Computed values

Task: estimate the PET-OMat-S (machine-learned potential) result for CaMg14Nb in P-6m2 (-1.6% biaxial strain in the (0001) plane).
Answer: V/N 23 Å^3/atom

Task: estimate the PET-MAD-S 1.6 (machine-learned potential) result for GeBi2Se2Te2 in I-4m2.
Answer: V/N 31 Å^3/atom

Q: What does PBEsol give for layered perovskite Sr2MoO4 in I4/mmm (+3% biaxial strain in the (001) plane)?
A: The V/N is 14 Å^3/atom.

Q: What does PBEsol give for Cu2MnSnTe4 in I-42m?
A: The V/N is 28 Å^3/atom.

Task: estimate the revPBE result for CsAg3O2 in P-3m1.
Answer: V/N 30 Å^3/atom

Task: estimate the revTPSS result for AgTaO3 in R-3c (-0.75% uniaxial strain along [0001]).
Answer: V/N 12 Å^3/atom
Experiment gives unstrained AgTaO3 (R3c) a volume of 12.10 Å³/atom (diffraction).

Task: estimate the PBE result for Pb2SnTiO6 in Pmm2.
Answer: V/N 14 Å^3/atom

Task: estimate the CHGNet 0.3.0 (machine-learned potential) result for LiRhAl2 in Fm-3m.
Answer: V/N 14 Å^3/atom
Experimentally, it has a volume of 13.35 Å³/atom (diffraction).

Task: estimate the PBEsol result for L21 MnNi2Ge.
Answer: V/N 12 Å^3/atom

Task: estimate the EAM (force field) result for TiTa2Co9 in P4/mmm (at 7.5 GPa).
Answer: V/N 12 Å^3/atom

Task: estimate the MACE-MPA-0+D3(BJ) (machine-learned potential) result for CaMg2PBi in P3m1 (+1.2% biaxial strain in the (11-20) plane).
Answer: V/N 25 Å^3/atom

Q: What does PBEsol give for LuScSi2O7 in C2 (+1.6% biaxial strain in the (010) plane)?
A: The V/N is 12 Å^3/atom.